Simulation summary

YbAs (Fm-3m) by HSEsol -> heat of formation -1.12 eV atom⁻¹ [experiment: formation enthalpy = -61.8 kcal/mol (NaCl structure)]
orthorhombic PtSi by r²SCANh -> heat of formation -0.75 eV atom⁻¹ [experiment: formation enthalpy = -120 kJ/mol (298.15 K)]
cubic USi3 (Pm-3m) by r2SCAN -> heat of formation -0.30 eV atom⁻¹ [experiment: formation enthalpy = -31.6 kcal/mol, or -0.343 eV/atom (298 K)]
chrysoberyl (BeAl2O4) by BEEF-vdW -> heat of formation -2.96 eV atom⁻¹ [experiment: formation enthalpy = -2301 kJ/mol, or -3.407 eV/atom (298 K, Kubaschewski's thermochemical tables)]
rock-salt ScN by AM05 -> heat of formation -1.96 eV atom⁻¹ [experiment: formation enthalpy = -75 kcal/mol (298 K)]
Ti2CS MAX phase by r2SCAN -> heat of formation -1.43 eV atom⁻¹
L21 Pd2ZrSn by HSE06, corrected for spin-orbit coupling -> heat of formation -0.90 eV atom⁻¹
wurtzite CdSe (P63mc) by RPBE -> heat of formation -0.63 eV atom⁻¹ [experiment: formation enthalpy = -143.1 kJ/mol, or -0.74157 eV/atom (α, 298 K)]
BaY2CuO5 (Pnma) by HSE06 -> heat of formation -2.83 eV atom⁻¹ [experiment: formation enthalpy = -2656 kJ/mol (orthorhombic Pnma, 298 K, dissolution calorimetry)]
orthopyroxene MnGeO3 by vdW-DF-cx -> heat of formation -1.61 eV atom⁻¹
Er3Al5O12 garnet by LDA -> heat of formation -3.68 eV atom⁻¹
Heusler Pd2TiIn by optB86b-vdW -> heat of formation -0.58 eV atom⁻¹